cubic perovskite KMgF3 (space group Pm-3m), +1% biaxial strain in the (110) plane
functional: MS2
calculated smallest direct gap: 7.654 eV

In<sub>3</sub>AlP<sub>4</sub> (space group P3m1)
functional: HSE06
calculated smallest direct gap: 1.827 eV
expt.: In3AlP4 (alloy, P63mc): band gap 2.05 eV (nanostructure, 300 K, cathodoluminescence)

Sc<sub>2</sub>InAlN<sub>4</sub> (space group R-3m)
functional: HSE03
calculated smallest direct gap: 3.187 eV

GeSi<sub>15</sub> (space group Amm2)
functional: PBE0@PBE
calculated smallest direct gap: 1.843 eV